## Cd4S2SeTe in No. 156
DFT (PBE) results
a: 4.363 Å
unit cell dimension c: 14.28 Å
crystal density: 5.082 g/cm³
avg. NN distance r_NN: 2.633 Å

## Sn2Sc2SeTe4 in No. 8
PET-MAD-S 1.6 (machine-learned potential) results
remark: without LO-TO splitting
highest optical phonon frequency at Γ: 222 cm-1

## Ni3Ag3Bi2 in Pm
PET-OMat-S (machine-learned potential) results
bulk modulus K: 70 GPa

## GaAlO3 in No. 148, +2.4% uniaxial strain along [0001]
GW (G0W0 from PBE) results
theoretical energy gap: 5.7 eV
measured: GaAlO3 (alloy, R-3c): band gap 6.45 eV (film, XPS energy-loss onset)

## MgZnO2 in P4/mmm
DFT (PBE) results
cell volume per atom: 10 Å^3/atom

## ordered Mg0.4Zn0.6O in No. 12, +1.5% shear strain between [010] and [100]
DFT (PBE) results
average electron effective mass: 0.24 m_e

## LiAgP2S6 in No. 5
DFT (PBEsol) results
shortest Ag–X distance (X in the first shell): 2.583 Å
distance from Ag to its farthest first-shell neighbor: 2.590 Å

## NbMoS4 in No. 187, +1.5% biaxial strain in the (0001) plane
GFN1-xTB (tight binding) results
cell volume per atom: 17 Å^3/atom

## zirconium diselenide in No. 14
DFT (PBEsol) results
crystal density: 6.071 g/cm³
avg. NN distance r_NN: 2.651 Å
a: 6.291 Å
b lattice parameter: 6.675 Å
unit cell dimension c: 6.561 Å
angle between the a and c axes of the conventional cell: 98.26 °
measured: ZrSe2 (hexagonal, P-3m1): density 5.48 g/cm³

## zinc blende Si0.5Ge0.5, -1.6% biaxial strain in the (110) plane
PBE0@PBE results
theoretical energy gap: 1.4 eV
measured: Si0.5Ge0.5 (alloy, amorphous): optical gap 1.45 eV (film, hydrogenated a-Si,Ge:H, about 50 at.% Ge, glow discharge, Tauc plot)

## K2NiF4-type Sr2MoO4, on the lattice of Sr2SnO4
DFT (PBEsol) results
density of states within about 0.2 eV of the Fermi energy: 0.364 states/eV per atom
spin polarization around the Fermi energy: 25.93 %

## RbLiGe2Cl6 in No. 123, at 3 GPa
DFT (PBE) results
average electron effective mass: 0.08 m_e

## Ba2BiTaO6 in R-3
vdW-DF2 results
remark: doubtful
hole effective mass m_h* harmonically averaged over directions: 0.488 m_e

## Au3Ag2In2Sn3 in No. 12
PET-OMat-S (machine-learned potential) results
ΔH_f: 0.0 eV/atom

## SnNCl in No. 156
HSE06@PBE results
theoretical smallest direct gap: 1.919 eV

## YScN2 in I41/amd
PET-OMat-S (machine-learned potential) results
elastic stiffness constant C44: 130.6 GPa
Poisson's ratio (Hill): 0.203
aggregate compressional wave velocity V_P: 8.192 km s⁻¹
polycrystalline shear wave velocity: 5.001 km s⁻¹
Debye temperature from elastic constants: 696.0 K